DFT results

According to r2SCAN meta-GGA, Ru6CoNiSi4 (Pm, no. 6) (remark: doubtful: it includes the strain energy of another functional's geometry) has a ΔH_f of -0.36 eV/atom.

According to PBE+D3(BJ), ordered MoS0.5SeTe0.5 (P3m1, no. 156) (+1.5% biaxial (0001) strain at constant perpendicular cell length) has an avg. NN distance r_NN of 2.532 angstrom, a shortest Te–neighbor distance in the first coordination shell of 2.715 angstrom and a longest Te bond length in the first coordination shell of 2.715 angstrom.

At the DFT (PBEsol) level, AuCu (P63/mmc, no. 194) shows a volume of 16.7 Å³/atom. When AuCu (P4/mmm) is measured, the volume is 14.39 Å³/atom (diffraction).

At the GW (G0W0 from PBE) level, TlPbBr3 (Pm-3m) shows a computed band-gap energy of 2.27 eV.

At the DFT (PBE) level, HfTa5C6 (P-3m1) shows a volume of 11.4 Å³/atom.

According to DFT-LDA, RuFe (Cmmm, no. 65) has a net magnetization of 1.33 μB per atom.

According to DFT (PBE), SrSc2NbO6 (R32) (at 3 GPa) has a volume of 12.8 Å³/atom.

According to DFT (PBE), AgNbO2S (Ima2, no. 46) has an electron band mass of 1.56 m_0.

According to DFT (PBE), YLuSi2O7 (C2, no. 5) (+1.5% strain applied along the [010] axis) has a volume of 13.1 Å³/atom.

At the SevenNet-l3i5 (machine-learned potential) level, MnCoTe (F-43m) shows a volume of 16.8 Å³/atom.

According to DFT (PBE), NaCl-type TmP (remark: not the ground state) has a computed band-gap energy of 0.00 eV.

According to SCAN, Ba3IrMn2O9 (R3m, no. 160) (biaxially strained by -4.5% in the (0001) plane) has a maximum spin magnetic moment on a single atom of 2.574 Bohr magnetons.

According to DFT (PBEsol), ordered AgTa0.5Nb0.5O3 (R-3, no. 148) has a bulk modulus B of 195 GPa.

According to r2SCAN meta-GGA, MoGe2 (Pnma) (+3.6% uniaxial strain along [100]) has a density of states within about 0.4 eV of the Fermi energy of 0.144 states/eV per atom.

According to DFT (PBEsol), ordered In0.5Ga0.25Al0.25N (I-4, no. 82) (biaxially strained by +3% in the (001) plane) (remark: doubtful) has a static k value of 12.6.

According to r2SCAN meta-GGA, ordered Ge0.5Si0.5O2 (P21, no. 4) (+1% strain applied along the [100] axis) has a volume of 15.6 Å³/atom.

At the SevenNet-0 (machine-learned potential) level, CuAlW2O8 (P2, no. 3) shows a bulk modulus B of 159 GPa.

At the DFT-LDA level, InAs (P63/mmc, no. 194) shows a bulk modulus B of 74 GPa. In experiments on InAs (4-coordinated, F-43m), the bulk modulus is 59.2 GPa.

At the MACE-MPA-0 (machine-learned potential) level, Ca2ZrTiO6 (Fm-3m) shows a ΔH_f of -3.22 eV/atom.

According to HSE06 hybrid DFT, a sheet of SnHfSSe3 has a conduction band minimum below the vacuum level of 6.03 eV.

According to DFT (PBE), Ca3Mn2Al7 (R-3m, no. 166) has a volume of 19.7 Å³/atom.

At the DFT (PBE) level, GeSi4 (Cm) (-0.5% biaxial strain in the (100) plane) shows a strain energy per atom of 0.635 meV/atom and an average in-plane stress (tensile positive) of -0.953 GPa.

According to DFT (PBE), ordered Mg0.875Zn0.125O (P2/m, no. 10) (biaxially strained by -3% in the (010) plane) has a strain energy per atom of 20.96 meV/atom and an average in-plane stress (tensile positive) of -11.83 GPa.

At the DFT (PBEsol) level, a sheet of WSSe shows an avg. NN distance r_NN of 2.455 angstrom, a thickness between the outermost atoms of 3.339 angstrom, a lattice constant a of 3.174 angstrom and an average of the 6 shortest interatomic distances from the W site of 2.480 angstrom.